At the PET-OMAD-S (machine-learned potential) level, BaNbS₃ [P6₃/mmc] shows a Voigt–Reuss–Hill shear modulus of 16.36 GPa, a Hill Young's modulus EH of 44.38 GPa, a c11 of 79.85 GPa, a c12 of 32.71 GPa, a c13 of 25.60 GPa and a c33 of 146.4 GPa.

At the CHGNet 0.3.0 (machine-learned potential) level, Hf₂TiNbO₈ [P2] shows a Voigt–Reuss–Hill shear modulus of 24.16 GPa, a Hill Young's modulus EH of 68.64 GPa, a Voigt-Reuss-Hill Poisson ratio ν_VRH of 0.420, a vL (polycrystal) of 5.230 km s⁻¹, a polycrystalline shear wave velocity of 1.938 km s⁻¹ and a ΘD (elastic) of 275.4 K.

According to PET-MAD-S 1.6 (machine-learned potential), KMg₂Ga [F4̄3m] has a Voigt–Reuss–Hill shear modulus of 3.80 GPa, a Hill Young's modulus EH of 10.81 GPa, a c11 of 28.64 GPa, a c12 of 21.32 GPa, a c44 of 3.89 GPa and a Voigt-Reuss-Hill Poisson ratio ν_VRH of 0.424.

At the GFN1-xTB (tight binding) level, VTiCN [P4/mmm] shows a Voigt–Reuss–Hill shear modulus of 111.4 GPa, a Hill Young's modulus EH of 289.0 GPa, a c11 of 367.9 GPa, a c12 of 209.8 GPa, a c13 of 136.9 GPa and a c33 of 431.4 GPa.

At the DFT-PBE level, layered hexagonal scandium nitride shows a Voigt–Reuss–Hill shear modulus of 69.23 GPa, a Hill Young's modulus EH of 181.2 GPa and a Voigt-Reuss-Hill Poisson ratio ν_VRH of 0.309.

According to MACE-MPA-0 (machine-learned potential), Nb₂IrNiSi₂ [R3̄m] has a Voigt–Reuss–Hill shear modulus of 41.08 GPa, a Hill Young's modulus EH of 111.8 GPa, a c11 of 173.0 GPa, a c12 of 93.82 GPa, a c13 of 121.9 GPa and a c33 of 210.0 GPa.

According to AM05, ordered Na₀.₆Li₀.₄Cl [C2/m] has a Voigt–Reuss–Hill shear modulus of 15.95 GPa, a Hill Young's modulus EH of 39.41 GPa, a Voigt-Reuss-Hill Poisson ratio ν_VRH of 0.235, a vL (polycrystal) of 4.692 km s⁻¹ and a polycrystalline shear wave velocity of 2.762 km s⁻¹.

According to DFT (r2SCAN), Zn₃CdS₃Se [Amm2] has a Voigt–Reuss–Hill shear modulus of 27.27 GPa, a Hill Young's modulus EH of 72.23 GPa, a Voigt-Reuss-Hill Poisson ratio ν_VRH of 0.325, a vL (polycrystal) of 4.767 km s⁻¹ and a polycrystalline shear wave velocity of 2.430 km s⁻¹.

According to PET-OMat-S (machine-learned potential), MnFePt₆ [P4/mmm] has a Voigt–Reuss–Hill shear modulus of 77.44 GPa, a Hill Young's modulus EH of 205.1 GPa, a c11 of 263.2 GPa, a c12 of 160.8 GPa, a c13 of 159.5 GPa and a c33 of 261.5 GPa.

According to rigid-ion Morse (force field), Mg3ZnO4 [R-3m] has a Voigt–Reuss–Hill shear modulus of 103.6 GPa, a Hill Young's modulus EH of 259.2 GPa, a c11 of 314.4 GPa, a c12 of 105.5 GPa, a c13 of 100.5 GPa and a c33 of 319.6 GPa.

According to PET-OMat-S (machine-learned potential), Co₃NiGeSi₃ [R3] has a Voigt–Reuss–Hill shear modulus of 89.70 GPa, a Hill Young's modulus EH of 232.6 GPa, a c11 of 320.0 GPa, a c12 of 128.7 GPa, a c13 of 126.5 GPa and a c33 of 311.0 GPa.

At the MACE-MPA-0 (machine-learned potential) level, VTa₂C₃ [P3̄m1] shows a Voigt–Reuss–Hill shear modulus of 199.1 GPa, a Hill Young's modulus EH of 497.9 GPa, a c11 of 592.7 GPa, a c12 of 188.4 GPa, a c13 of 220.8 GPa and a c33 of 549.8 GPa.

According to r²SCAN+D3(BJ)-ATM, rutile hafnium oxide has a Voigt–Reuss–Hill shear modulus of 108.7 GPa, a Hill Young's modulus EH of 281.6 GPa, a c11 of 286.9 GPa, a c12 of 203.6 GPa and a c13 of 156.0 GPa. As measured, HfO2 (P21/c) has a shear modulus of 109.2 GPa (powder, sonic resonance at room temperature). As measured, HfO2 (monoclinic, P21/c) has a Young's modulus of 240 GPa (298 K).

According to PET-OMat-S (machine-learned potential), Co2Ni2Cu [R3m] has a Voigt–Reuss–Hill shear modulus of 83.55 GPa, a Hill Young's modulus EH of 217.8 GPa, a c11 of 331.9 GPa, a c12 of 131.8 GPa, a c13 of 97.79 GPa and a c33 of 344.6 GPa.

At the PET-OMat-S (machine-learned potential) level, ordered AlAs₀.₅Sb₀.₅ [P4̄m2] shows a Voigt–Reuss–Hill shear modulus of 32.72 GPa, a Hill Young's modulus EH of 82.46 GPa, a c11 of 107.1 GPa, a c12 of 22.74 GPa, a c13 of 42.12 GPa and a c33 of 87.74 GPa.

According to GFN1-xTB (tight binding), wurtzite gallium nitride has a Voigt–Reuss–Hill shear modulus of 52.91 GPa, a Hill Young's modulus EH of 134.4 GPa, a c11 of 175.6 GPa, a c12 of 64.40 GPa, a c13 of 49.35 GPa and a c33 of 201.1 GPa. When it is measured, the shear modulus is 121 GPa (wurtzite, single crystal, indentation), the Young's modulus is 305 GPa (hexagonal, Voigt average of measured single-crystal stiffnesses), the C11 is 373 GPa (wurtzite, 300 K), the C12 is 145 GPa (wurtzite), the C13 is 106 GPa (wurtzite, single crystal, bulk) and the C33 is 381 GPa (wurtzite, single crystal, GaN substrate).